Calculated properties

Compound & Space group & System & Method & Result & observed \\
\hline
Lu₂Si₂O₇ & #14 & - & r2SCAN & density 6.30 g/cm³; energy above competing phases -19 meV/atom; cohesive energy 6.93 eV/atom & Lu2Si2O7 (type C (monoclinic), C2/m): density 6.02 g/cm³ (powder, 293 K, pycnometer) \\
Tc₅BeSi₂ & #140 & (112)-oriented surface & r2SCAN & surface energy 2.5 J/m² & - \\
Al₃B₈ & #69 & - & r2SCAN & energy of formation 0.0 eV per atom & - \\
beta-LiGaO₂ & - & - & HSE06 & theoretical band gap 5.1 eV & band gap 5.2 eV \\
ordered W₀.₇₅Mo₀.₂₅AlB & #25 & - & r2SCAN & volume 12 Å³ per atom & - \\
Fe4Co3Al & Im-3m & - & r2SCAN & density 7.51 g/cm³; energy above competing phases 116 meV/atom; cohesive energy 4.69 eV/atom; states at Fermi level 0.81 per eV per atom & - \\
AgCd₂AlS₄ & #121 & - & r2SCAN & volume 23 Å³ per atom & - \\
BeSe & #186 & (10-10)-oriented surface & r2SCAN+rVV10 & surface energy 0.8 J/m² & - \\
Cu₂GaBS₄ & #33 & - & HSE06 & theoretical band gap 2.6 eV & - \\
Tl₆TeO₁₂ & #148 & - & r2SCANh & energy of formation -0.9 eV per atom & - \\
ordered Mg₀.₂Zn₀.₈Te & #82 & - & HSEsol & theoretical least direct gap 2.42 eV; theoretical band gap with spin-orbit coupling 2.11 eV; density 5.31 g/cm³; energy above competing phases 9 meV/atom & - \\
ordered Hf₀.₅Zr₀.₅N & #194 & - & r2SCAN & bulk modulus 263 GPa & - \\
SbSiSe3 & P-31m & - & HSE06+D3 & theoretical band gap 0.7 eV & - \\
Pd₅AgHg₂ & #139 & (101)-oriented surface & r2SCAN & surface energy 1.1 J/m² & - \\
RbZnAuTe₂ & #67 & - & HSE06 & volume 34 Å³ per atom & - \\
hexagonal perovskite Ba₅Ta₄O₁₅ & - & - & r2SCANh & static permittivity 37 & static permittivity 30.2 (powder, microwave dielectric resonator) \\